DFT results

Q: What does PET-OMAD-S (machine-learned potential) give for NbW2Pt2Al4 [C222]?
A: The volume is 15.3 Å³/atom.

Q: What does LDA give for Al5 As2 P3 [C2]?
A: The volume is 21.0 Å³/atom.

Q: What does MACE-MPA-0 (machine-learned potential) give for Ca1 Ga1 Pt2 Si1 [P4/nmm]?
A: The volume is 18.4 Å³/atom.

Task: estimate the r²SCAN result for Ag4 Ga1 [I4̄2m].
Answer: volume 18.6 Å³/atom

Q: What does HSE06 give for Ca2 O4 Ti1 [P4₁22] (+1.5% uniaxial strain parallel to [001])?
A: The volume is 13.6 Å³/atom.

Q: What does MACE-MPA-0 (machine-learned potential) give for Ce1 Cl6 K1 Na1 [Cm]?
A: The volume is 33.6 Å³/atom.

Task: estimate the HSE06 result for Co1 Ge1 Zr1 [Pnma] (-0.5% (001) biaxial strain).
Answer: volume 15.1 Å³/atom

Q: What does r2SCAN-L give for δ′-NbN [P6₃/mmc]?
A: The volume is 10.7 Å³/atom.
As measured, it has a volume of 10.55 Å³/atom (diffraction).